r2SCAN+SOC run on TeO2 (space group #5), biaxially strained by +3% in the (100) plane finished: cell volume per atom = 16.4 Å^3/atom [measured: unstrained TeO2 (P41212): volume 14.70 Å³/atom (diffraction)]
r2SCAN run on Zn2AgSrSi2 (space group #164) finished: cell volume per atom = 19.5 Å^3/atom
r2SCAN run on ScKSe2 (space group #166) finished: cell volume per atom = 26.2 Å^3/atom
PBEsol run on NiCoNbSi2 (space group #22) finished: cell volume per atom = 12.6 Å^3/atom
r2SCAN run on Mn2SrSb2 (space group #164), biaxially strained by +1% in the (0001) plane (remark: not the ground state; doubtful: it relaxed to a cell whose proportions differ from the given one's by over 8%) finished: cell volume per atom = 29.5 Å^3/atom
PET-MAD-S 1.6 (machine-learned potential) run on Ga3InAs2SbP (space group #6) finished: cell volume per atom = 25.1 Å^3/atom
r2SCAN+rVV10 run on YK2O6I (space group #225), biaxially strained by +1% in the (001) plane finished: cell volume per atom = 14.0 Å^3/atom
GFN1-xTB (tight binding) run on Ru3TiO8 (space group #71) finished: cell volume per atom = 10.2 Å^3/atom
HISS+SOC run on Ru3LuB (space group #221) finished: cell volume per atom = 14.0 Å^3/atom
HSE06 run on Mo2N (space group #166), at p = 2 GPa finished: cell volume per atom = 11.6 Å^3/atom [measured: Mo2N (I41/amd) at ambient pressure: volume 11.76 Å³/atom (diffraction)]
rev-vdW-DF2 run on MgLiRbSe2 (space group #119) finished: cell volume per atom = 26.0 Å^3/atom
r2SCAN+SOC run on antiperovskite Sr3SnO (space group Pm-3m) finished: cell volume per atom = 27.2 Å^3/atom
PET-MAD-S 1.6 (machine-learned potential) run on Al3Cu2PtIr2 (space group #35) finished: cell volume per atom = 13.6 Å^3/atom
HSE06+D3(BJ) run on In6TeS5 (space group #8) finished: cell volume per atom = 27.0 Å^3/atom
MACE-MPA-0+D3(BJ) (machine-learned potential) run on H2As2ZrO6 (space group #164) (remark: doubtful: it relaxed to a cell whose proportions differ from the given one's by over 8%) finished: cell volume per atom = 15.7 Å^3/atom
r2SCAN run on Pt3Cd2Cu (space group P-3m1) finished: cell volume per atom = 15.9 Å^3/atom
HSE06 run on SnSi3 (space group #8) finished: cell volume per atom = 23.3 Å^3/atom
PBEsol run on Ge3PbC4 (space group #6) finished: cell volume per atom = 14.7 Å^3/atom
revTPSS run on AuPtLaMg (space group #160) finished: cell volume per atom = 21.9 Å^3/atom
MACE-MPA-0 (machine-learned potential) run on ZnPbF6 (space group R-3), +1% uniaxial strain along [1-100] finished: cell volume per atom = 15.6 Å^3/atom [measured: unstrained ZnPbF6 (R-3): volume 13.86 Å³/atom (diffraction)]
r2SCAN run on NaSrBa2 (space group #99) finished: cell volume per atom = 57.9 Å^3/atom
HSE06 run on TaGaBa2O6 (space group #225) finished: cell volume per atom = 13.0 Å^3/atom
PET-OMat-S (machine-learned potential) run on bixbyite Ga2O3 finished: cell volume per atom = 10.4 Å^3/atom [measured: Ga2O3 (C2/m): volume 10.44 Å³/atom (273 K, diffraction)]
PET-OMat-S (machine-learned potential) run on Ta2NbWC3 (space group R3m) finished: cell volume per atom = 12.2 Å^3/atom